Task: estimate the HSE06 result for Dy2ReO5 [I4/m] (remark: 4f levels left out).
Answer: calculated least direct gap 2.01 eV, calculated band gap with spin-orbit coupling 1.83 eV and calculated least direct gap with spin-orbit coupling 1.88 eV

Q: What does r2SCAN+U give for NaUGeO5 [C2/c]?
A: The calculated least direct gap is 2.59 eV and the calculated band gap with spin-orbit coupling is 2.25 eV.

Task: estimate the HSE06 result for Y2MnSe4 [Fd-3m].
Answer: calculated least direct gap 2.02 eV

Task: estimate the r2SCAN+rVV10 result for C24H24MnN2O8 [P-1].
Answer: calculated least direct gap 1.09 eV

Task: estimate the HSE06 result for tetragonal DyAgTe₂ [No. 113] (remark: 4f levels left out).
Answer: calculated least direct gap 1.46 eV, calculated band gap with spin-orbit coupling 1.35 eV and calculated least direct gap with spin-orbit coupling 1.39 eV

Q: What does HSE06 give for triclinic C₁₄H₁₃BClF₂N₃O [No. 2]?
A: The calculated least direct gap is 2.31 eV and the calculated band gap with spin-orbit coupling is 2.21 eV.

Task: estimate the HSE06 result for orthorhombic LiYbBi [No. 62].
Answer: calculated least direct gap 0.40 eV and calculated band gap with spin-orbit coupling 0.00 eV

Q: What does HSE06 give for KGdMgS3 [P21/m]?
A: The calculated least direct gap is 3.74 eV.

Task: estimate the HSE06 result for monoclinic Ba₂PtRhO₆ [No. 12].
Answer: calculated least direct gap 0.33 eV

Task: estimate the HSE06 result for monoclinic CsTl₂SeF [No. 11].
Answer: calculated least direct gap 1.47 eV, calculated band gap with spin-orbit coupling 1.33 eV and calculated least direct gap with spin-orbit coupling 1.33 eV

Task: estimate the HSE06 result for PuTaO6 [C2/m].
Answer: calculated least direct gap 2.24 eV

Q: What does HSE06 give for monoclinic CsCu₂ICl₂ [No. 11]?
A: The calculated least direct gap is 3.59 eV, the calculated band gap with spin-orbit coupling is 3.52 eV and the calculated least direct gap with spin-orbit coupling is 3.52 eV.

Q: What does HSE06 give for Gd3SbO3 [C2/m]?
A: The calculated least direct gap is 1.13 eV and the calculated band gap with spin-orbit coupling is 1.12 eV.

Task: estimate the r2SCAN+rVV10 result for orthorhombic Na₂AsTe₂ [No. 19].
Answer: calculated least direct gap 1.40 eV and calculated band gap with spin-orbit coupling 1.28 eV

Task: estimate the HSE06 result for monoclinic RbCoCrF₆ [No. 12].
Answer: calculated least direct gap 3.75 eV

Task: estimate the HSE06 result for Rb2SrP2O6 [C2/m].
Answer: calculated least direct gap 6.79 eV and calculated band gap with spin-orbit coupling 6.19 eV

Task: estimate the HSE06 result for triclinic CH₆N₆O₅ [No. 2].
Answer: calculated least direct gap 4.81 eV and calculated band gap with spin-orbit coupling 4.79 eV

Task: estimate the HSE06 result for ZrV2F8 [C2/m].
Answer: calculated least direct gap 3.10 eV

Task: estimate the r2SCAN+rVV10 result for rhombohedral C₂₀H₂₄ [No. 148].
Answer: calculated least direct gap 4.64 eV

Task: estimate the HSE06 result for C20H24CoN14O4 [P-1].
Answer: calculated least direct gap 4.41 eV

Q: What does HSE06 give for monoclinic Pt(NH₃)₂(OH)₂Cl₂ [No. 11]?
A: The calculated least direct gap is 4.19 eV, the calculated band gap with spin-orbit coupling is 4.06 eV and the calculated least direct gap with spin-orbit coupling is 4.18 eV.

Task: estimate the HSE06 result for triclinic Cs₂BaPu₃O₁₂ [No. 2].
Answer: calculated least direct gap 2.74 eV

Task: estimate the r2SCAN+rVV10 result for monoclinic NaPbBiS₃ [No. 11].
Answer: calculated least direct gap 1.51 eV and calculated band gap with spin-orbit coupling 0.83 eV

Q: What does HSE06 give for K2BaSbF [P4/mmm]?
A: The calculated least direct gap is 1.15 eV, the calculated band gap with spin-orbit coupling is 0.93 eV and the calculated least direct gap with spin-orbit coupling is 0.93 eV.

Q: What does HSE06 give for monoclinic C₂H₆CsF₂Ga [No. 15]?
A: The calculated least direct gap is 6.09 eV and the calculated band gap with spin-orbit coupling is 6.09 eV.

Task: estimate the HSE06 result for monoclinic CsUSe₂F [No. 11].
Answer: calculated least direct gap 2.58 eV

Task: estimate the r2SCAN+U+rVV10 result for trigonal RbSnVCl₆ [No. 149].
Answer: calculated least direct gap 0.67 eV and calculated band gap with spin-orbit coupling 0.65 eV

Task: estimate the HSE06 result for cubic TiMnCoGe [No. 216].
Answer: calculated least direct gap 1.50 eV and calculated band gap with spin-orbit coupling 1.20 eV

Task: estimate the HSE06 result for rhombohedral SrAsH [No. 160].
Answer: calculated least direct gap 2.43 eV, calculated band gap with spin-orbit coupling 1.22 eV and calculated least direct gap with spin-orbit coupling 2.35 eV

Task: estimate the HSE06 result for orthorhombic La₄As₂S₉ [No. 60].
Answer: calculated least direct gap 2.88 eV and calculated band gap with spin-orbit coupling 2.88 eV

Q: What does r2SCAN+U give for monoclinic CrNpF₆ [No. 12]?
A: The calculated least direct gap is 1.65 eV and the calculated band gap with spin-orbit coupling is 1.37 eV.

Q: What does GW (G₀W₀@r2SCAN) give for chalcopyrite AgAlS₂?
A: The calculated least direct gap is 3.43 eV, the quasiparticle weight at valence top is 0.78, the quasiparticle weight at conduction bottom is 0.81, the calculated band gap with spin-orbit coupling is 3.42 eV and the calculated least direct gap with spin-orbit coupling is 3.42 eV.
Measurements on it find a band gap of 3.13 eV (chalcopyrite) and a band gap of 3.13 eV (single crystal, room-temperature gap).